First-principles data

GaAl₂PAs₂ (#8), ε_biax = -2.25% in the (001) plane by GGA-PBEsol => hole eff. mass (directional harmonic avg.) 0.229 m₀, strain energy Es 10.04 meV/atom, mean biaxial stress (tension positive) -3.247 GPa
ScNbO4 (Cmmm), -0.75% uniaxial strain along [100] by GGA-PBE => cell parameter a 6.651 angstrom, cell length b 6.916 angstrom, c-axis lattice parameter 3.142 angstrom, theoretical density 4.638 g/cm³, average nearest-neighbor distance 2.003 angstrom, minimum first-shell distance around Nb 1.958 angstrom
ordered CdSe₀.₅Te₀.₅ (#115) by PBE+D3(BJ) => heat of formation -0.5 eV per atom
CoCuGa2 (Pmn21) by GGA-PBEsol => electronic DOS in a window of about ±0.2 eV centered on the Fermi energy 0.524 states/eV per atom
Y₂MnFeO₆ (#187), at 4 GPa by GGA-PBEsol (remark: not the ground state) => net magnetic moment μ 0.8 μB per atom
gamma′-Ni3Al (Pm-3m) by GGA-PBEsol => electronic DOS in a window of about ±0.2 eV centered on the Fermi energy 0.904 states/eV per atom, ⟨vF⟩ 2.379 10⁵ m/s, spin polarization near EF -39.00 %, highest spin magnetic moment among all atomic sites 0.239 Bohr magnetons; vs experiment: ordered moment = 0.075 μB (cubic Cu3Au type (L1_2), for Ni, magnetisation)
KCu2NbSe4 (Ama2) by PET-OMat-S (machine-learned potential) => V/N 27 Å^3/atom; vs experiment: volume = 25.42 Å³/atom (diffraction)
CuAu-ordered AlInAs2 (P-4m2), -1.2% biaxial strain in the (001) plane by GGA-PBEsol => cell parameter a 4.108 angstrom, c-axis lattice parameter 5.951 angstrom, theoretical density 4.822 g/cm³, average nearest-neighbor distance 2.503 angstrom, minimum first-shell distance around As 2.467 angstrom, longest As bond length in the first coordination shell 2.609 angstrom
CeLaFe₄ (#216) by GGA-PBEsol (remark: doubtful) => theoretical density 9.069 g/cm³, average nearest-neighbor distance 2.672 angstrom, cell parameter a 7.166 angstrom, mean Fe-site bond distance (CN = 6) 2.534 angstrom
AlAsO4 (I-4), -3% uniaxial strain along [001] by GGA-PBEsol => strain energy Es 1.637 meV/atom, σ (uniaxial, tension positive) -0.917 GPa
Li2TaNbO6 (C2), -1% uniaxial strain along [010] by PBE0@PBE => computed bandgap energy 6.5 eV
ordered Ti₀.₂₅Zr₀.₇₅O₂ (#139), at 6 GPa by r²SCAN => volume strain εV -2.194 %